Simulation summary

Compound, Symmetry, System, Theory, Remark, Result, measured
GeSbTe3, R-3, -, rMS-RPBEl, -, calculated band gap 0.00 eV, -
Ti3Co2Cu, P4/mmm, -1.5% biaxial strain in the (001) plane, EAM (force field), -, lowest zone-center optical phonon frequency (negative if imaginary) 125.9 cm-1, -
CsCl-type AlIr, -, (110) in-plane biaxial strain of +0.75%, DFT-r2SCAN, -, electronic density of states near the Fermi level (within about 0.2 eV) 0.242 states/eV per atom; average band velocity magnitude at E_F 3.852 10⁵ m/s; strain energy E_s 2.048 meV atom⁻¹; avg. in-plane stress (+ = tension) 3.264 GPa, -
tetragonal S₂Si, "I4̄2d, #122", -, PET-OMat-S (machine-learned potential), without LO-TO splitting, highest optical phonon frequency at Γ 527 cm-1, "S2Si (bulk chain structure of edge-sharing tetrahedra, Ibam): highest zone-centre phonon = 630 cm⁻¹ (Raman)"
BeCd₄Te₆Zn, "Cm, #8", -, DFT-HSE06, -, lowest zone-center optical phonon frequency (negative if imaginary) 35.50 cm-1, -
Hf2S, P63/mmc, -, DFT-PBEsol, -, "electronic density of states near the Fermi level (within about 0.2 eV) 0.448 states/eV per atom; directionally averaged bare plasma frequency 3.158 eV; bare in-plane plasma frequency ω_p,ab 3.105 eV; free-carrier plasma energy in the c direction 3.260 eV; direction-averaged ρλ 21.55 10⁻¹⁶ Ω m²; in-plane ρλ product 21.21 10⁻¹⁶ Ω m²", -
Ag2CdSnSeS3, Pm, -, HISS, doubtful: this method may have relaxed the cell to another structure than the given one, enthalpy of mixing ΔH_mix from the Pm end members Ag₂CdSnS₄ and Ag₂CdSnSe₄ 10.94 meV atom⁻¹, -
BiGd₂O₂, "I4/mmm, #139", "+2% equibiaxial strain in (001), other strain components zero", BLYP+U, -, net spin moment 2.80 μB per atom, -
Cu₂In₂S₃Te, "C2, #5", +2.4% shear deformation between [100] and [010], DFT-r2SCAN, -, mean NN distance 2.394 angstrom; distance from copper to the closest atom in its first coordination shell 2.309 angstrom; longest Cu bond length in the first coordination shell 2.599 angstrom, -
Ba₄Cl₃I₂Sb, "Cm, #8", -, DFT-PBEsol, -, volume 42.2 Å³/atom, -
Ca₂Cl₂SiSr, "Immm, #71", -, DFT-HSE06, -, calculated band gap 0.65 eV, -
K3Na3SbAs2H3, R3, -, DFT-PBEsol, -, electron band mass 0.20 m₀, -
TiRh2Al3, Pm, -, DFT-HSE06, -, calculated band gap 0.00 eV, -
RuZr₂, "P3̄m1, #164", -, DFT-r2SCAN, without LO-TO splitting, highest optical phonon frequency at Γ 212 cm-1, -
AgAuLi₂S₄Zr, "I222, #23", -, mBJ, -, electron band mass 0.61 m₀, -
SnCdTe2, P3m1, -, optB86b-vdW, -, calculated lowest direct bandgap 0.999 eV, -
AlS₄TlZn, "I4̄, #82", -, DFT-r2SCAN, -, "lowest zone-center optical phonon frequency (negative if imaginary) 75.27 cm-1; κ_l,avg (300 K) 6.979 W/m·K; κ_L (⊥ c, 300 K) 7.041 W/m·K; κ_L,c(300 K) 6.855 W/m·K; isotropic average of the lattice thermal conductivity tensor at 300 K in the absence of isotopic disorder 7.124 W/m·K", -
O1-NiO₂, "P3̄m1, #164", -, DFT (LDA), doubtful: it relaxed to a cell whose proportions differ from the given one's by over 8%, volume 9.2 Å³/atom, -
AuCuPtTi, "I4̄m2, #119", -, DFT-r2SCAN, -, lattice parameter a 3.929 angstrom; lattice parameter c 7.663 angstrom; ρ 14.14 g/cm3; mean NN distance 2.744 angstrom, -
ZnSiBi2, I-42d, -, PET-OMat-S (machine-learned potential), -, lowest zone-center optical phonon frequency (negative if imaginary) 31.72 cm-1, -
MgCu5, Cmmm, -, EAM (force field), doubtful: it relaxed to a cell whose proportions differ from the given one's by over 8%, compression modulus 108 GPa, -
Ba₂SrZn, "P4mm, #99", -, DFT-HSE06, -, C13 6.93 GPa; C33 22.33 GPa; C44 7.41 GPa; Poisson's ratio (Voigt–Reuss–Hill average) 0.223; polycrystalline longitudinal elastic wave velocity v_l 2.592 km s⁻¹; v_t (polycrystal) 1.547 km s⁻¹, -
FrCsAt2, P4/mmm, -, DFT-PBEsol, -, average ε_∞ 3.969; mean long-wavelength refractive index 1.992; refractive index difference n_e − n_o 0.000, -
GaGeK, "P6₃/mmc, #194", -, BEEF-vdW, doubtful: the smearing may have much effect on the result, polycrystalline shear modulus in the Voigt-Reuss-Hill approximation 18.00 GPa; aggregate Young's modulus Y (VRH) 43.45 GPa; C11 74.85 GPa, -